- Co3Ni2Si10 (space group R-3m): GFN1-xTB (tight binding) volume 14.1 Å³ per atom
- NiIrCl6 (space group C2): DFT (LDA) volume 19.0 Å³ per atom
- O8Si3W (space group C2), [001] axis strained uniaxially by +2%: DFT (PBEsol) volume 16.6 Å³ per atom
- B2CPd2Y (space group I4/mmm): PET-OMat-S (machine-learned potential) volume 12.8 Å³ per atom
- cubic CTi: DFT (PBE) volume 10.2 Å³ per atom [experiment: volume = 10.13 Å³/atom (diffraction)]
- MoSSe (space group C2/m): DFT (LDA) volume 18.4 Å³ per atom
- YIn3N4 (space group R-3m): DFT (PBE) volume 13.5 Å³ per atom
- Zn4S3Te (space group P3m1): DFT (PBEsol) volume 21.3 Å³ per atom
- C2GeMn6Pb (space group P4/mmm): DFT (PBE) volume 11.7 Å³ per atom
- CMo3N5Nb3 (space group P4mm): PET-OMat-S (machine-learned potential) volume 10.6 Å³ per atom
- Al3NdNiPd (space group P6_3/mmc), -1.5% biaxial strain parallel to (0001): DFT (PBEsol) volume 16.5 Å³ per atom
- ordered Mo0.5W0.5Se1.75Te0.25 (space group P3m1): PBE+D3(BJ) volume 20.3 Å³ per atom
- rocksalt CSi: DFT (r2SCAN) volume 8.2 Å³ per atom [experiment: CSi (R3m): volume = 10.36 Å³/atom (diffraction)]
- Ga8P5As3 (space group Pm), +1% biaxial strain in the (100) plane: revPBE volume 23.0 Å³ per atom
- NiAgSe2S2 (space group P2/m): PET-OMat-S (machine-learned potential) volume 19.3 Å³ per atom
- PbSr (space group Cmcm), [100] axis strained uniaxially by +1%: DFT (PBEsol) volume 35.6 Å³ per atom [experiment: unstrained PbSr (Cmcm): volume = 35.66 Å³/atom (diffraction)]